Computed values

PET-OMAD-S (machine-learned potential) predicts that cubic ordered Mg2Si0.25Ge0.75 (Pm-3m) has a volume of 21.3 Å³ per atom.
r²SCAN+rVV10 gives bromargyrite (silver(I) bromide) a volume of 23.6 Å³ per atom. As measured, AgBr (Fm-3m) has a volume of 24.07 Å³/atom (diffraction).
PET-OMAD-S (machine-learned potential) predicts that cubic GaNi2Sc (Fm-3m) has a volume of 13.2 Å³ per atom. Experimentally, it has a volume of 13.67 Å³/atom (diffraction).
MACE-MPA-0 (machine-learned potential) predicts that orthorhombic In2CuAg (Pmm2) has a volume of 20.3 Å³ per atom.
PBE gives tetragonal MoW2 (I4/mmm) a volume of 16.0 Å³ per atom.
PBEsol gives hexagonal V3N (P6_322) a volume of 11.2 Å³ per atom.
SevenNet-l3i5 (machine-learned potential) gives cubic perovskite CsCdBr3 (Pm-3m) a volume of 35.6 Å³ per atom. Measurements on CsCdBr3 (Pm-3m) find a volume of 30.28 Å³/atom (diffraction).
PBEsol gives orthorhombic SbAl (Pmmn) a volume of 23.3 Å³ per atom. Experiment gives SbAl (F-43m) a volume of 28.86 Å³/atom (diffraction).
r2SCAN gives tetragonal AlRuTi (I4mm) a volume of 14.7 Å³ per atom.
PET-OMat-S (machine-learned potential) predicts that cubic rhenium trioxide (Pm-3m) has a volume of 13.6 Å³ per atom. Experiment gives it a volume of 13.02 Å³/atom (diffraction).
PET-OMat-S (machine-learned potential) predicts that rhombohedral aluminium carbide (R-3m) (under biaxial strain of -2.4% in the (0001) plane) has a volume of 11.2 Å³ per atom. Experiment gives unstrained Al4C3 (R-3m) a volume of 11.42 Å³/atom (diffraction).
PET-OMAD-S (machine-learned potential) gives rhombohedral Ca2PI (R-3m) a volume of 28.5 Å³ per atom. When it is measured, the volume is 29.75 Å³/atom (diffraction).
PBE+D4 predicts that zinc blende beryllium sulphide (6 GPa) has a volume of 13.3 Å³ per atom.
PBEsol predicts that tetragonal LaC2 (I4/mmm) (+1% biaxial strain in the (001) plane) has a volume of 16.8 Å³ per atom. In experiments on unstrained LaC2 (I4/mmm), the volume is 16.95 Å³/atom (diffraction).
PBE gives B2 ZnY a volume of 22.9 Å³ per atom. Experimentally, ZnY (Pm-3m) has a volume of 22.56 Å³/atom (diffraction).
PBEsol predicts that tetragonal NiZr2 (I4/mcm) (-1.2% uniaxial strain parallel to [100]) has a volume of 17.7 Å³ per atom. Experiment gives unstrained NiZr2 (I4/mcm) a volume of 18.47 Å³/atom (diffraction).
PBEsol gives cubic boron nitride (+3% uniaxial strain parallel to [110]) a volume of 6.0 Å³ per atom. When unstrained BN (F-43m) is measured, the volume is 5.91 Å³/atom (diffraction).
PBEsol gives anatase (titania) a volume of 11.3 Å³ per atom. In experiments on it, the volume is 11.36 Å³/atom (diffraction).
PBE gives AlB2-type zirconium diboride a volume of 10.3 Å³ per atom. In the lab, ZrB2 (P6/mmm) shows a volume of 10.18 Å³/atom (diffraction).
PET-OMAD-S (machine-learned potential) gives antifluorite Na2Se (Fm-3m) (+3% uniaxial strain along [001]) a volume of 26.4 Å³ per atom. In experiments on unstrained Na2Se (Fm-3m), the volume is 26.31 Å³/atom (diffraction).
PBEsol gives face-centered cubic lithium metal a volume of 20.0 Å³ per atom. Experiment gives it a volume of 21.35 Å³/atom (diffraction).
LDA gives monoclinic ordered Sc0.5Ga0.5N (Cm) a volume of 12.2 Å³ per atom.
PBEsol gives D022 vanadium trialuminide (I4/mmm) (-0.8% uniaxial strain parallel to [110]) a volume of 14.3 Å³ per atom.
PBEsol predicts that trigonal IrRu (P-3m1) has a volume of 13.7 Å³ per atom.
PBE predicts that rhombohedral NaNCO (R3m) (2 GPa) has a volume of 14.1 Å³ per atom. As measured, NaNCO (R3m) at ambient pressure has a volume of 13.93 Å³/atom (diffraction).
PBEsol predicts that tetragonal HfBa2O4 (I4/mmm) has a volume of 16.3 Å³ per atom.
PBE predicts that tetragonal ordered Sc0.5In0.5N (P-4m2) has a volume of 15.3 Å³ per atom.
PBEsol gives rock salt cesium fluoride a volume of 26.3 Å³ per atom. When it is measured, the volume is 27.11 Å³/atom (diffraction).
PBEsol gives Nb (Im-3m) a volume of 17.5 Å³ per atom. Experiment gives Nb (Im-3m) a volume of 17.98 Å³/atom (diffraction).
PBEsol predicts that monoclinic Al2GaP2N (Cm) has a volume of 16.5 Å³ per atom.
PBE+D4 gives cubic cadmium telluride (+0.8% uniaxial strain parallel to [110]) a volume of 34.7 Å³ per atom. In experiments on unstrained CdTe (F-43m), the volume is 34.01 Å³/atom (diffraction).
PBE gives zinc blende ZnS (+0.75% uniaxial strain parallel to [111]) a volume of 20.3 Å³ per atom. As measured, unstrained ZnS (F-43m) has a volume of 20.51 Å³/atom (diffraction).